{"formula": "InAl5P2As4", "sg": "P3m1", "case": "at p = 1 GPa", "xc": "r2SCAN", "volume [Å³/atom]": 22.6}
{"formula": "B2 VRu", "sg": "Pm-3m", "xc": "mBEEF", "density of states within about 0.2 eV of the Fermi level [states/eV per atom]": 1.566, "mean Fermi velocity [10⁵ m/s]": 3.277}
{"formula": "Zr4BN3", "sg": "Pm-3m", "case": "at 8 GPa", "xc": "HSE06", "density of states within about 0.2 eV of the Fermi level [states/eV per atom]": 0.266}
{"formula": "magnesium cadmium mercury selenide (MgCdHg2Se4)", "sg": "Pmm2", "xc": "r2SCAN", "transverse speed of sound in a polycrystal [km/s]": 1.555, "elastic Debye temperature [K]": 170.6}
{"formula": "C8H16N2O8S2", "sg": "P-1", "case": "at 2 GPa", "xc": "rVV10", "remark": "without LO-TO splitting", "highest zone-center phonon [cm-1]": 3277}
{"formula": "Mo-V compound Mo3V", "sg": "Cmcm", "xc": "PET-OMat-S (machine-learned potential)", "formation energy [eV/atom]": -0.08}
{"formula": "Gd-Co-Ga compound GdCoGa2", "sg": "Cmmm", "xc": "optPBE-vdW", "remark": "doubtful: it includes the strain energy of another functional's geometry", "formation energy [eV/atom]": -0.52}
{"formula": "ordered Al0.625Ga0.375N", "sg": "C222", "case": "uniaxially strained by -1.5% along [100]", "xc": "PET-MAD-S 1.6 (machine-learned potential)", "energy relative to the unstrained cell [meV/atom]": 2.978, "uniaxial stress, positive in tension [GPa]": -7.437}
{"formula": "scandium tin nitride (Sc6Sn2N)", "sg": "P-3m1", "xc": "PBEsol", "density of states within about 0.2 eV of the Fermi level [states/eV per atom]": 1.241}
{"formula": "Ge3Sn2S2Te3", "sg": "R3m", "xc": "PET-OMat-S (machine-learned potential)", "volume [Å³/atom]": 27.2}
{"formula": "BeCu2GeS4", "sg": "I-4", "case": "-0.5% (001) biaxial strain", "xc": "r2SCAN", "calculated band gap [eV]": 1.32}
{"formula": "C8H4Cl2N2", "sg": "C2/c", "case": "at p = 8 GPa", "xc": "PET-MAD-S 1.6+D3(BJ) (machine-learned potential)", "lowest optical phonon at the zone centre (negative if imaginary) [cm⁻¹]": 77.28}
{"formula": "magnesium cadmium yttrium silicide (MgCdY6Si4)", "sg": "P4/mmm", "xc": "HSE06", "density of states within about 0.4 eV of the Fermi level [states/eV per atom]": 0.634}
{"formula": "CoSeS", "sg": "Pmn2_1", "case": "FM", "xc": "PBEsol", "density of states within about 0.4 eV of the Fermi level [states/eV per atom]": 0.729, "spin polarisation near the Fermi level [%]": 1.62, "largest spin moment on one atom [μB]": 0.228}
{"formula": "FeV3P4", "sg": "Pm", "xc": "PBEsol", "formation energy [eV/atom]": -0.83}
{"formula": "C6H6Br2As2O", "sg": "P-1", "xc": "r²SCAN+D3(BJ)", "formation energy [eV/atom]": -0.02}
{"formula": "thallium indium iodide (TlIn4I5)", "sg": "R-3m", "xc": "PET-OMat-S (machine-learned potential)", "formation energy [eV/atom]": -0.63}
{"formula": "magnesium tin selenide (MgSn2Se3)", "sg": "C2/m", "case": "ordered variant in C2/m", "xc": "PBEsol", "formation energy [eV/atom]": -0.68}
{"formula": "indium tungsten oxide (In6WO12)", "sg": "R-3", "case": "+2.4% (10-10) biaxial strain", "xc": "r2SCAN", "volume [Å³/atom]": 12.7, "experimental value": "unstrained In6WO12 (R-3): volume = 12.19 Å³/atom (diffraction)"}
{"formula": "ScTlTe3", "sg": "Cmc21", "case": "on the lattice of ScInTe3", "xc": "HSE06+D3(BJ)", "calculated smallest direct gap [eV]": 0.581}
{"formula": "ordered Sn0.375Ge0.3125Si0.3125", "sg": "P3m1", "xc": "PBEsol", "formation energy [eV/atom]": 0.10}
{"formula": "Sb7O5F11", "sg": "C2", "case": "at 2.5 GPa", "xc": "r2SCAN", "remark": "doubtful", "hole mass (harmonic mean over directions) [m_e]": 3.968}
{"formula": "MnC2N2S2", "sg": "C2/m", "case": "120° spiral magnetic order", "xc": "rev-vdW-DF2", "mean distance to the nearest neighbour [Å]": 1.430}
{"formula": "Hf2ZrSiSe8", "sg": "P-42m", "xc": "PBEsol", "elastic constant C33 [GPa]": 139.6, "elastic constant C44 [GPa]": 13.08, "median energy of the optical transitions [eV]": 2.502, "Poisson's ratio (Hill average)": 0.398, "longitudinal speed of sound in a polycrystal [km/s]": 4.167, "transverse speed of sound in a polycrystal [km/s]": 1.716}